Computed values

Q: What does PBEsol give for InGaPSb (Pmm2, #25) (remark: without LO-TO splitting)?
A: The maximum zone-center phonon frequency (no LO-TO splitting) is 299 1/cm.

Task: estimate the HSE06 result for AlBNAs (R3m, #160).
Answer: theoretical bandgap 0.98 eV

Task: estimate the GW (G0W0 from PBE) result for Mo2S2SeTe (P3m1).
Answer: theoretical bandgap 0.80 eV

Task: estimate the vdW-DF result for Mn2Fe2Co (Cm) (remark: doubtful).
Answer: DOS within ~0.2 eV of E<sub>F</sub> 1.393 states/eV per atom, spin polarisation in the vicinity of the Fermi level -12.32 % and maximum local spin moment 1.302 Bohr magnetons

Task: estimate the PBEsol result for BaAg2O2 (I41/amd).
Answer: lattice constant a 5.819 Å, lattice parameter c 10.77 Å, volumetric mass density 7.016 g/cm^3, mean nearest-neighbor separation 2.161 Å, minimum first-shell distance around Ag 2.054 Å and maximum distance from Ag to its first-shell neighbors 2.054 Å

Q: What does MACE-MPA-0 (machine-learned potential) give for Hg<sub>7</sub>S<sub>2</sub>Se<sub>5</sub> (R3m, #160)?
A: The arithmetic mean of the Voigt and Reuss shear moduli is 13.29 GPa, the modulus of elasticity (Hill average) is 36.01 GPa, the elastic constant C<sub>11</sub> is 63.87 GPa, the elastic constant C<sub>12</sub> is 31.41 GPa, the elastic constant C<sub>13</sub> is 26.92 GPa and the elastic constant C<sub>33</sub> is 72.21 GPa.

Q: What does rev-vdW-DF2 give for GeAs<sub>2</sub>CS<sub>5</sub> (P3m1, #156)?
A: The enthalpy of formation is 0.32 eV/atom.

Task: estimate the GW (G0W0 from PBE) result for NbTaLi<sub>2</sub>O<sub>6</sub> (R3, #146).
Answer: theoretical bandgap 5.06 eV

Q: What does SevenNet-l3i5 (machine-learned potential) give for TiYO<sub>3</sub> (P6<sub>3</sub>/mmc, #194)?
A: The V/N is 13.0 Å3/atom.
As measured, TiYO3 (Pnma) has a volume of 11.47 Å³/atom (127 K, diffraction).

Q: What does MACE-MPA-0 (machine-learned potential) give for Ta<sub>2</sub>AgKO<sub>6</sub> (R32, #155) (remark: doubtful)?
A: The V/N is 13.0 Å3/atom.

Q: What does PBE give for Ga<sub>4</sub>Na (I4/mmm, #139) (-1.2% (001) biaxial strain)?
A: The DOS within ~0.2 eV of E<sub>F</sub> is 0.221 states/eV per atom and the average in-plane stress (tensile positive) is -1.035 GPa.

Task: estimate the PBEsol result for NiWO<sub>4</sub> (nickel tungstate) (P2/c, #13) (uniaxial strain ∥ [001]: +0.75%) (remark: doubtful).
Answer: hole effective mass (harmonic mean over directions) 1.641 m₀

Task: estimate the GFN1-xTB (tight binding) result for SiSn (Pmma, #51) (uniaxial strain ∥ [010]: -1%).
Answer: V/N 26.8 Å3/atom

Task: estimate the LDA result for CSi5 (P3m1).
Answer: enthalpy of formation 0.27 eV/atom

Task: estimate the PET-MAD-S 1.6 (machine-learned potential) result for Ag5Ti2F13 (C2/m).
Answer: enthalpy of formation -2.43 eV/atom

Q: What does PBEsol give for Ta (tantalum) (Im-3m, #229)?
A: The lattice constant a is 3.282 Å, the volumetric mass density is 17.00 g/cm^3 and the mean nearest-neighbor separation is 2.843 Å.
Experimentally, it has a = 3.3 Å (cubic) and a density of 16600 kg/m³ (at STP).

Q: What does PBE give for CrNaSSe (R3m, #160)?
A: The theoretical bandgap is 0.94 eV.

Q: What does PBEsol give for VTiTa<sub>2</sub>Si<sub>4</sub> (P2/m, #10)?
A: The enthalpy of formation is -0.18 eV/atom.

Task: estimate the revPBE+U result for MnCdTe<sub>2</sub> (P3m1, #156) (external pressure of 1.5 GPa).
Answer: magnetization M 1.25 μB per atom

Q: What does r²SCAN+SOC give for PdPtSi (P-62m, #189) ((0001) biaxial strain, ε<sub>∥</sub> = -1.5%, ε<sub>⊥</sub> = 0)?
A: The theoretical bandgap is 0.00 eV.

Task: estimate the MACE-MPA-0 (machine-learned potential) result for Cr<sub>2</sub>NiSe<sub>4</sub> (Fd-3m, #227) (uniaxial strain ∥ [001]: -0.75%).
Answer: strain-induced change in total energy 0.242 meV per atom and uniaxial stress (+ tensile, − compressive) -0.526 GPa

Q: What does SevenNet-0 (machine-learned potential) give for zinc silicate phase II (-3% (001) biaxial strain)?
A: The V/N is 11.6 Å3/atom.
When unstrained Zn2SiO4 (R-3) is measured, the volume is 12.42 Å³/atom (diffraction).

Q: What does PBE give for Ga<sub>2</sub>Fe<sub>6</sub>Sm<sub>3</sub> (Im-3m, #229)?
A: The V/N is 16.9 Å3/atom.

Task: estimate the PBEsol result for t-hafnium oxide (+1.6% (001) biaxial strain) (remark: without LO-TO splitting).
Answer: maximum zone-center phonon frequency (no LO-TO splitting) 654 1/cm
Experiment gives unstrained HfO2 (monoclinic, P21/c) a highest zone-centre phonon of 774 cm⁻¹ (highest Raman-active mode, Raman spectroscopy).

Q: What does PBE+D3(BJ) give for MoWS<sub>2</sub>Se<sub>2</sub> (P-6m2, #187)?
A: The hole effective mass (harmonic mean over directions) is 0.756 m₀, the arithmetic mean of the Voigt and Reuss shear moduli is 45.16 GPa, the modulus of elasticity (Hill average) is 108.3 GPa, the elastic constant C<sub>11</sub> is 218.2 GPa and the elastic constant C<sub>12</sub> is 46.21 GPa.

Q: What does vdW-DF give for MoReSe4 (P-6m2)?
A: The magnetization M is 0.09 μB per atom.

Task: estimate the r2SCAN result for V<sub>3</sub>Cu<sub>2</sub>S<sub>6</sub>Te (P-62m, #189).
Answer: enthalpy of formation -0.79 eV/atom

Q: What does mBJ give for Ti<sub>2</sub>SnPbO<sub>6</sub> (P4/mmm, #123) (remark: doubtful)?
A: The electron effective mass is 0.86 m₀.

Task: estimate the PBE result for Ti<sub>2</sub>HfPb<sub>3</sub>O<sub>9</sub> (Cmmm, #65) (external pressure of 8 GPa).
Answer: theoretical lowest direct band-gap energy E<sub>dir</sub> 2.102 eV

Q: What does PBE0 give for AlScGaInO<sub>6</sub> (Cm, #8) (+2.4% (001) biaxial strain)?
A: The theoretical bandgap is 4.98 eV.

Task: estimate the PBEsol result for MgZn2Se3 (Immm).
Answer: V/N 19.0 Å3/atom

Task: estimate the SevenNet-l3i5 (machine-learned potential) result for CoMnSr<sub>2</sub>O<sub>6</sub> (Fm-3m, #225) (uniaxial strain ∥ [110]: -0.8%).
Answer: strain-induced change in total energy -7.131 meV per atom and uniaxial stress (+ tensile, − compressive) 2.555 GPa